Calculations on HfPt5Al4 (P4/mmm) with HISS yield a DOS near EF (about ±0.2 eV) of 0.285 states/eV per atom.
With DFT-r2SCAN, we obtain for tetragonal Zr4Cd (I4/mmm) an atomic volume of 22.6 Å3/atom.
Calculations on orthorhombic ordered Mg0.75Hg0.25O (Cmmm) with DFT-PBEsol (remark: doubtful) yield an orientationally averaged electronic relative permittivity εr,∞ of 4.687 and a n∞ (orientational average) of 2.165.
With HSE03, we obtain for C54 titanium digermanide (-1.5% [001] uniaxial strain) an atomic volume of 15.7 Å3/atom. Measurements on unstrained TiGe2 (Fddd) find a volume of 15.97 Å³/atom (diffraction).